Computed values

Q: What does r²SCAN give for rock salt PbTe (No. 225) (at 2 GPa)?
A: The V/N is 33.3 Å³/atom.
In experiments on PbTe (Fm-3m) at ambient pressure, the volume is 33.90 Å³/atom (diffraction).

Task: estimate the PET-OMat-S (machine-learned potential) result for Mg1 O2 Zn1 (No. 166).
Answer: V/N 9.9 Å³/atom

Task: estimate the PET-MAD-S 1.6+D3(BJ) (machine-learned potential) result for Ge1 O4 Ti1 (No. 14) ([100] axis strained uniaxially by -3%).
Answer: V/N 9.7 Å³/atom

Task: estimate the GGA-PBE result for Ge1 N8 Si2 Sn3 (No. 6) (under biaxial strain of -0.75% in the (001) plane).
Answer: V/N 13.9 Å³/atom

Task: estimate the PET-OMat-S (machine-learned potential) result for Co1 Pd2 Ru1 Si8 (No. 99) (under biaxial strain of +1.5% in the (001) plane).
Answer: V/N 15.1 Å³/atom

Q: What does LDA give for Ge1 Si1 (No. 187) (under biaxial strain of -1.5% in the (10-10) plane)?
A: The V/N is 20.1 Å³/atom.

Task: estimate the GGA-PBEsol result for α-MgH2.
Answer: V/N 10.0 Å³/atom
Measurements on it find a volume of 10.27 Å³/atom (diffraction).

Task: estimate the MACE-MPA-0 (machine-learned potential) result for Al1 O3 V1 (No. 148).
Answer: V/N 9.6 Å³/atom

Q: What does GGA-PBE give for Al1 In2 Pb1 Sr2 (No. 156) ([1-100] axis strained uniaxially by +1.2%)?
A: The V/N is 30.8 Å³/atom.

Q: What does GGA-PBEsol give for Cd8 S5 Se3 (No. 156)?
A: The V/N is 26.1 Å³/atom.

Q: What does PBE+D3(BJ) give for Mg3 O4 Zn1 (No. 221)?
A: The V/N is 9.5 Å³/atom.

Task: estimate the GGA-PBE result for Cu3 Li1 O8 (No. 38).
Answer: V/N 11.5 Å³/atom

Task: estimate the PET-MAD-S 1.6+D3(BJ) (machine-learned potential) result for Sb2 Se3 (No. 62).
Answer: V/N 27.9 Å³/atom
In experiments on Sb2 Se3 (Pnma), the volume is 27.09 Å³/atom (diffraction).

Q: What does PET-OMAD-S (machine-learned potential) give for As1 Nb2 P1 (No. 44) (under biaxial strain of -1.5% in the (001) plane)?
A: The V/N is 16.2 Å³/atom.

Task: estimate the r²SCAN result for rock-salt LaN (Fm-3m).
Answer: V/N 18.6 Å³/atom
As measured, it has a volume of 18.30 Å³/atom (diffraction).

Q: What does GGA-PBE give for C1 N4 Nb4 Ta1 (No. 38) (at 4 GPa)?
A: The V/N is 10.9 Å³/atom.

Q: What does PET-OMat-S (machine-learned potential) give for Al2 Ga2 In1 N5 (No. 8) ([001] axis strained uniaxially by +0.8%)?
A: The V/N is 12.1 Å³/atom.

Q: What does MACE-MPA-0 (machine-learned potential) give for Cr2 Mo1 O9 (No. 123)?
A: The V/N is 13.6 Å³/atom.

Q: What does GGA-PBEsol give for Nb1 Sc1 Si2 Te8 (No. 8) ([010] axis strained uniaxially by -1.5%)?
A: The V/N is 26.6 Å³/atom.

Task: estimate the GGA-PBEsol result for Ba1 O9 Pb2 Zr3 (No. 38) ([100] axis strained uniaxially by +1%).
Answer: V/N 14.6 Å³/atom

Task: estimate the LDA result for Ag3 Cu3 Sn2 (No. 25) (under biaxial strain of +1.5% in the (100) plane).
Answer: V/N 15.8 Å³/atom

Task: estimate the PET-OMat-S (machine-learned potential) result for Cr1 Na1 P2 S7 (No. 5) (under biaxial strain of +2.4% in the (001) plane).
Answer: V/N 26.2 Å³/atom

Task: estimate the SevenNet-0+D3(BJ) (machine-learned potential) result for O8 Si3 Sn1 (No. 10) (atomic ordering with P2/m symmetry).
Answer: V/N 9.0 Å³/atom

Q: What does r²SCAN give for Pb1 S2 (No. 140) (under biaxial strain of -1% in the (100) plane)?
A: The V/N is 23.6 Å³/atom.